NaSb (P21/c) | vdW-DF2 | formation energy -0.40 eV/atom; vs experiment: formation enthalpy = -66.2 kJ/mol
pyrochlore Yb₂Ti₂O₇ | vdW-DF2 | formation energy -3.38 eV/atom
Rb1 Se2 Tb1 (R-3m) | HSEsol | volume 29.9 Å³/atom; vs experiment: volume = 30.37 Å³/atom (153 K, diffraction)
C2 K2 Mg1 O6 (R-3m) | rVV10 | isotropic shear modulus 26.8 GPa | isotropic Young's modulus 70.8 GPa | isotropic Poisson's ratio 0.321 | elastic constant C11 176 GPa | elastic constant C12 57.6 GPa | elastic constant C13 33.8 GPa
Ba3Er2P4S16 (Pbcn), on the r2SCAN structure | r2SCAN0 (remark: 4f levels left out) | calculated band gap 4.35 eV
yellow-phase CsPbI₃ | rev-vdW-DF2 | calculated least direct gap 2.44 eV
rock-salt AgCl (Fm-3m), based on the r2SCAN crystal structure | RPA | bulk modulus 51 GPa; vs experiment: bulk modulus = 44 GPa
Mg4 Nb2 O9 (P-3c1) | r2SCAN+D4 | static dielectric constant 13.0; vs experiment: static permittivity = 11 (corundum structure, microwave range)
Au3 Ho1 (Pmmn) | MACE-MPA-0 (a learned potential that was trained on PBE), at its own relaxed structure and not DFT's | formation energy -0.72 eV/atom
Ca2MgSi2O7 (P-421m) | rev-vdW-DF2 | bulk modulus 92 GPa; vs experiment: bulk modulus = 99 GPa (powder, synchrotron X-ray diffraction below about 1.7 GPa)
pyrochlore Y₂Ti₂O₇ | r2SCAN, harmonic | highest phonon at Γ with LO-TO splitting 785 cm⁻¹
BiSeI (Pnma) | B3LYP (remark: it relaxed far from the starting structure) | volume 46.5 Å³/atom; vs experiment: volume = 32.34 Å³/atom (293 K, diffraction)